Calculated properties

compound; space group; system; measured; method; computed energy gap [eV]
VW3; Cmmm, no. 65; (001) biaxial strain, ε = +0.5%; -; DFT (PBE); 0.00
ordered Sn0.125Si0.875C; P3m1, no. 156; -; -; GFN1-xTB (tight binding); 1.85
BiCuSeO; P4/nmm; -; band gap 0.84 eV (tetragonal ZrSiCuAs-type, powder, UV-Vis-NIR diffuse reflectance); DFT-LDA; 0.28
GeSi15; Amm2; +1% biaxial strain in the (010) plane; -; optB88-vdW; 0.72